Calculated properties

## Mg$_{31}$Ru$_{32}$GeP$_{32}$ (Cm)
r²SCAN results
cell volume per atom: 14.6 Å^3/atom

## Cu2InBSe4 (I-4)
HSE results
cell volume per atom: 20.8 Å^3/atom

## NdRuGe (P4/nmm)
r²SCAN results
cell volume per atom: 21.2 Å^3/atom

## tetragonal InAgGeS4 (I-4)
r2SCAN+rVV10 results
cell volume per atom: 22.9 Å^3/atom

## chalcopyrite cadmium germanium arsenide
r²SCAN results
cell volume per atom: 25.3 Å^3/atom

## silicon disulfide (P4$_{2}$/nmc)
HSE06+D3 results
cell volume per atom: 20.0 Å^3/atom
measured: SiS2 (I-42d): volume 21.34 Å³/atom (diffraction)

## ZrTaP (Pnma)
r²SCAN results
cell volume per atom: 17.0 Å^3/atom

## Sr$_{4}$Se$_{3}$ (R-3m)
r2SCAN+rVV10 results
cell volume per atom: 34.3 Å^3/atom

## Na$_{3}$Fe$_{4}$CrO$_{9}$ (C2/c)
r2SCAN+rVV10 results
cell volume per atom: 12.2 Å^3/atom

## Sc5Sb4Se (Immm)
r²SCAN results
cell volume per atom: 24.4 Å^3/atom

## YPt$_{2}$Si$_{2}$ (P4/nmm)
r²SCAN results
cell volume per atom: 17.1 Å^3/atom

## Cu$_{5}$Ge$_{2}$Se$_{7}$ (C2)
HSE06+D3 results
cell volume per atom: 20.5 Å^3/atom

## BeGa$_{2}$GeN$_{4}$ (I-42m)
r²SCAN results
cell volume per atom: 10.3 Å^3/atom

## Zr$_{3}$GaN (Cmcm)
r2SCAN+rVV10 results
cell volume per atom: 17.0 Å^3/atom

## Ta$_{2}$Mn (I4/mmm)
r²SCAN results
cell volume per atom: 15.5 Å^3/atom

## CsVN$_{2}$ (Fd-3m)
r²SCAN results
cell volume per atom: 18.0 Å^3/atom

## pyrochlore terbium stannate
r²SCAN results
cell volume per atom: 12.8 Å^3/atom

## Sc$_{5}$PSe$_{4}$ (I4/m)
r2SCAN+rVV10 results
cell volume per atom: 19.9 Å^3/atom

## CeFeCo (Imma)
r²SCAN results
cell volume per atom: 15.9 Å^3/atom

## Ca3Ni4Ga4 (I-43m)
r²SCAN results
cell volume per atom: 17.9 Å^3/atom

## Dy2Ho2Ir3 (I213), no spin
r²SCAN results
cell volume per atom: 21.9 Å^3/atom

## ZrPd6Bi (Fm-3m)
r²SCAN results
cell volume per atom: 16.6 Å^3/atom

## LaHf2Ir2 (I4/mmm)
r²SCAN results
cell volume per atom: 22.4 Å^3/atom

## cubic yttrium oxide (Ia-3)
r2SCAN+U results
cell volume per atom: 14.9 Å^3/atom
measured: volume 14.91 Å³/atom (diffraction)

## Np$_{2}$IrZnGe$_{2}$ (Pmc2$_{1}$)
r²SCAN results
cell volume per atom: 20.4 Å^3/atom

## sodium orthovanadate (Pmn2$_{1}$)
r2SCAN+rVV10 results
cell volume per atom: 14.4 Å^3/atom

## BiCoS (P2$_{1}$3)
r2SCAN+rVV10 results
cell volume per atom: 17.4 Å^3/atom

## Ca8Pd8Zn8H (Cm), no spin
r²SCAN results
cell volume per atom: 19.3 Å^3/atom

## LaNiAl$_{4}$ (Pmma)
r²SCAN results
cell volume per atom: 18.3 Å^3/atom

## Pd$_{3}$As (I-4)
r²SCAN results
cell volume per atom: 15.3 Å^3/atom

## PbY$_{2}$Te$_{4}$ (P2/m)
r2SCAN+rVV10 results
cell volume per atom: 35.3 Å^3/atom

## BeGeAs2 (I-42d)
HSE06+D3 results
cell volume per atom: 18.9 Å^3/atom